Task: estimate the r2SCAN-L result for B4 Fe4 Pd1 Pt1 (space group #83) (AFM stacking of FM (001) layers).
Answer: volume 9.9 Å³/atom

As measured, PbO (P4/nmm) has a volume of 19.83 Å³/atom (295 K, diffraction).
Task: estimate the LDA result for α-plumbous oxide.
Answer: volume 18.8 Å³/atom

Q: What does PBEsol give for As1 Gd1 Mg1 O1 (space group #129)?
A: The volume is 18.3 Å³/atom.

Q: What does Stillinger-Weber (force field) give for Hg6 S1 Te5 (space group #156)?
A: The volume is 32.1 Å³/atom.

Q: What does r2SCAN give for Ca1 Mg1 P4 Pb2 (space group #121)?
A: The volume is 28.6 Å³/atom.

Q: What does PBEsol give for uranium digermanide (space group #65) (under biaxial strain of +1.5% in the (100) plane)?
A: The volume is 19.5 Å³/atom.

Task: estimate the PBEsol result for ordered Cd$_{0.2}$Zn$_{0.8}$O (space group #71) (uniaxially strained by +4.5% along [010]).
Answer: volume 10.6 Å³/atom

Q: What does PBEsol give for Ag1 Cu3 Pd5 (space group #119)?
A: The volume is 15.7 Å³/atom.

Q: What does PBEsol give for Cu12 Mn3 Sc1 (space group #123) (remark: not the ground state)?
A: The volume is 12.5 Å³/atom.

Q: What does HSE06 give for Al2 Ru1 (space group #63)?
A: The volume is 13.7 Å³/atom.

Task: estimate the PET-OMat-S (machine-learned potential) result for Co4 Nb5 W1 (space group #123) (remark: doubtful: it relaxed to a cell whose proportions differ from the given one's by over 8%).
Answer: volume 15.3 Å³/atom

Task: estimate the r2SCAN result for Ca1 Ge1 Pd1 Si2 (space group #107).
Answer: volume 18.4 Å³/atom